| formula | symmetry | system | experimental value | theory | remark | result |
|---|---|---|---|---|---|---|
| ZrO2 | P21/m | - | ZrO2 (monoclinic, P21/c): smallest direct gap = 5.3 eV (electron energy loss spectroscopy) | HSE06 hybrid DFT | - | calculated least direct gap 5.89 eV |
| Mg3TeO6 | C2/c | - | Mg3TeO6 (rhombohedral Mg3TeO6 type, R-3): density = 4.47 g/cm³ (X-ray density) | r2SCAN meta-GGA | - | density 4.28 g/cm³; energy above competing phases 44 meV/atom; cohesive energy 4.74 eV/atom |
| Zn2PBr | #122 | - | - | HSE06 hybrid DFT | - | calculated band gap 2.74 eV |
| TiWFe4Al2 | #141 | - | - | r2SCAN meta-GGA | - | net moment 0.00 μB per atom |
| Cu2C3S3 | #2 | - | - | r2SCAN meta-GGA | - | energy of formation 0.03 eV per atom |
| Nb3Co2NiSi3 | #62 | - | - | r2SCAN meta-GGA | the magnetic order is undecided | net moment 0.06 μB per atom |
| Y3Pt2Ge3 | #63 | - | - | r2SCAN meta-GGA | - | bulk modulus 110 GPa |
| Pt3AuHgIn | #12 | - | - | r2SCAN meta-GGA | - | net moment 0.00 μB per atom |
| SrHgMo2O8 | #82 | - | - | r2SCAN+rVV10 | - | energy of formation -2.20 eV per atom |
| Ni7MnO8 | #225 | start: r²SCAN | - | spin-polarised G₀W₀@r2SCAN (with r2SCAN+U's spin-orbit coupling added) | - | band gap by G0W0 from r2SCAN with spin-orbit coupling 2.48 eV; splitting of the conduction edge between the spins by G0W0 from r2SCAN with spin-orbit coupling 0.00 eV; margin from the conduction edge up to the lowest empty d level by G0W0 from r2SCAN with spin-orbit coupling 0.00 eV |
| Zr2ON2 | #62 | (010) surface plane | - | DFT (PBEsol) | - | surface energy 1.24 J/m² |
| YAl3V4O16 | #148 | no spin | - | r2SCAN+rVV10 | - | density 3.64 g/cm³; cohesive energy 6.20 eV/atom |
| Mg2AsN3 | #36 | - | - | HSE06 hybrid DFT | - | calculated least direct gap 4.29 eV; density 3.85 g/cm³; energy above competing phases -87 meV/atom |
| Cd6Te5S | #113 | (103) surface plane | - | r2SCAN+rVV10 | - | ionization potential 5.62 eV |
| NaCa6GdF16 | #187 | - | - | PBE0 | the magnetic order is undecided | largest atomic moment 6.89 μB; magnetisation 0.27 T; lead of parallel spins over the best other order 0.0 meV per magnetic atom |
| K2Si3O7 | #36 | - | - | r2SCAN meta-GGA | - | net moment 0.00 μB per atom |
| Ag2CdSiTe3S | #8 | (221) surface plane | - | r2SCAN+rVV10 | a learned potential puts a cut that couldn't be used 0.07 J/m² lower | semilocal electron affinity 4.34 eV; semilocal ionisation energy 5.16 eV |
| Cr2Ti2O7 | #2 | - | - | r2SCAN+U, with HSE06's ε∞ | - | static permittivity 18.7 |
| K2InCr2HfSe8 | #5 | - | - | r2SCAN meta-GGA | the magnetic order is undecided | largest atomic moment 2.88 μB; magnetisation 0.16 T; size of the spin polarisation at Fermi level 43 %; lead of parallel spins over the best other order 0.0 meV per magnetic atom |
| Pb2Sc6N3S2 | #166 | - | - | r2SCAN meta-GGA | - | energy of formation -1.67 eV per atom |
| PdH2S4 | #12 | (001) surface plane | - | r2SCAN+rVV10 | - | ionization potential 4.96 eV |
| YBiO4 | #125 | - | - | HSE06 hybrid DFT | - | energy of formation -2.01 eV per atom |
| Cs3GaNb4W4O24 | #1 | - | - | r2SCAN+U | - | calculated band gap 2.01 eV |
| orthorhombic silicon disulfide | - | - | - | r2SCAN+rVV10 | - | net moment 0.00 μB per atom |